Calculated properties

[TASK] rhombohedral boron nitride, uniaxially strained by +2% along [11-20], zero transverse strain: calculated band gap = 5.53 eV; vs lab value: unstrained BN (3-layer polytype, R3m): optical gap = 5.95 eV (8 K, micro-photoluminescence)
[r2SCAN meta-GGA] CsKNaSb in P-3m1, -4.5% uniaxial strain along [11-20]: volume = 40.9 Å³/atom